DFT results

| Crystal | Symmetry | System | Functional | Remark | Result | experiment |
|---|---|---|---|---|---|---|
| TmNiGe | Pnma | - | DFT-PBE | - | lattice constant a 6.811 Å; lattice constant b 4.199 Å; lattice constant c 7.219 Å | - |
| SbB2N3 | Fmm2 | on the lattice of AlB2N3 | vdW-DF-cx | - | density of states within about 0.2 eV of the Fermi level 0.276 states/eV per atom | - |
| VCaSi | P4/nmm | - | MACE-MPA-0 (machine-learned potential) | without LO-TO splitting | highest zone-center phonon 267 cm-1 | - |
| HfZr2WF12 | R-3m | +1.5% uniaxial strain along [1-100] | optB88-vdW | - | density of states within about 0.4 eV of the Fermi level 0.513 states/eV per atom | - |
| wurtzite CdS | - | - | hybrid DFT (HSE06) | - | theoretical band gap 2.0 eV | band gap 2.42 eV (wurtzite, at Γ) |
| NaCl-type LiBr | - | - | PBE+D3(BJ) | - | bulk modulus 32 GPa | bulk modulus 24.7 GPa |
| Al4Ni2NbTa | Cm | - | PET-OMat-S (machine-learned potential) | - | lowest optical phonon at the zone centre (negative if imaginary) 71.80 cm⁻¹ | - |
| YAl4N5 | I4/m | - | DFT-PBEsol | - | elastic Debye temperature 876.4 K | - |
| Al2NP | P3m1 | +2% biaxial strain in the (0001) plane | PET-OMat-S (machine-learned potential) | without LO-TO splitting | highest zone-center phonon 627 cm-1 | - |
| Nb6As5P | C2 | - | DFT-PBEsol | - | lattice constant a 4.840 Å; lattice constant b 11.53 Å; lattice constant c 7.643 Å; density 7.899 g/cm³; mean distance to the nearest neighbour 2.570 Å; β of the conventional cell 108.3 ° | - |
| ZrHfBa2Se6 | P-3m1 | - | PET-MAD-S 1.6 (machine-learned potential) | - | elastic constant C11 74.16 GPa; elastic constant C12 29.81 GPa; elastic constant C13 12.95 GPa; elastic constant C33 89.72 GPa; elastic constant C44 -13.76 GPa | - |
| HgTe | P3221 | - | DFT (LDA) | - | volume 29 Å³/atom | HgTe (F-43m): volume 33.70 Å³/atom (diffraction) |